Simulation summary

graphite (C) (P6_3/mmc, #194) (+0.5% isotropic strain within the (0001) plane) was studied in rev-vdW-DF2, where its volume equals 8.8 Å³ per atom. In the lab, unstrained C (P63/mmc) shows a volume of 8.82 Å³/atom (diffraction).

Within DFT (r2SCAN), NaTaN2 (R-3m, #166) (-1.6% isotropic strain within the (11-20) plane) is found to have a volume of 11.6 Å³ per atom.

alpha-AlF3 (-3% isotropic strain within the (0001) plane) was studied in DFT (PBEsol), where its volume equals 10.5 Å³ per atom. Experimentally, unstrained AlF3 (R-3c) has a volume of 10.92 Å³/atom (diffraction).

Within DFT (r2SCAN), C15 ZrV2 (Fd-3m, #227) is found to have a volume of 16.4 Å³ per atom. In the lab, it shows a volume of 17.01 Å³/atom (diffraction).